[HSE] Ti2Sn3O10 in Cmm2: calculated E_gap = 3.6 eV
[r²SCAN] CaAg2Bi2 in #129, (001) slab: adsorption energy of the undissociated NH3 molecule with the r²SCAN meta-GGA = -0.37 eV
[r²SCAN] lutetium mononitride in #225: formation energy = -2.1 eV atom⁻¹ [expt.: formation enthalpy = -339 kJ/mol (rock salt)]
[r²SCAN] CoNiPt2 in P4/mmm, (102) surface (remark: on (102), with the saddle 0.58 eV below the gas): ΔE‡_diss from H2S(g) (r²SCAN) = 0.00 eV
[r²SCAN] ε-Cu3Sn in #59: compression modulus = 125 GPa [expt.: bulk modulus = 113.8 GPa (ultrasonic pulse-echo)]
[r²SCAN] AlTaO4 in Pbcn: total (electronic + ionic) dielectric constant = 33
[r²SCAN] Fe3Sn7 in #229, (100) slab: E_surf = 0.6 J m⁻²
[r²SCAN] Ti4VGa3 in I4/mmm, (213) surface: vacuum work function = 3.9 eV
[r²SCAN] Ta4Nb2C5 in #12, dilute-limit Au incorporation: solution energy of Au = 3.53 eV, solution energy of Au at the solubility limit = 3.53 eV, Au impurity relaxation volume Ω_rel = 6.3 Å^3
[B3LYP] Cu8Zn16GaAl7S32 in #121: magnetic moment per atom = 0.0 μB/atom
[r²SCAN] Nb4GaC3 in #194, (20-21) slab: E_surf = 2.4 J m⁻²
[r2SCAN+rVV10] Ba3Pt2O7 in #9 (remark: the magnetic order is undecided): magnetic moment per atom = 0.1 μB/atom
[r²SCAN] Hg8Bi in #2: crystallographic density D_x = 12.00 g/cm3, cohesive energy = 0.64 eV atom⁻¹, total DOS at the Fermi energy = 0.32 per eV per atom
[HSE] K2Ca2Si2O7 in #193: calculated E_gap = 4.5 eV
[r²SCAN] AsTe3 in #166: calculated E_gap = 0.0 eV
[r²SCAN] CuHg2GaSe4 in I-42m, (110) surface: E_surf = 0.3 J m⁻²
[r2SCAN+rVV10] t-hafnium dioxide: G-modulus = 74 GPa, E-modulus = 199 GPa [expt.: HfO2 (P21/c): shear modulus = 109.2 GPa (powder, sonic resonance at room temperature), Young's modulus = 283.6 GPa (powder, sonic resonance at room temperature)]
[RPBE] YCu6In6 in #71 (remark: −1.19 eV on another face): E_ads of COOH (RPBE) = -0.51 eV
[r²SCAN] Ca3AlAs3 in #62: formation energy = -1.3 eV atom⁻¹
[DD-r2SCANH with spin-orbit coupling] MgCd3Se4 in Pmn21: calculated E_gap = 2.5 eV
[r²SCAN] skutterudite CeRu4P12: G-modulus = 119 GPa, E-modulus = 292 GPa
[r²SCAN] CaCu3MnRu3O12 in #148, V_O^{0} defect: vacancy-induced change in total magnetic moment = 1.99 μB
[r²SCAN] CdBeS2 in #33: formation energy = -1.0 eV atom⁻¹
[r²SCAN] WRu2 in #63: mean atomic volume = 14 Å³ per atom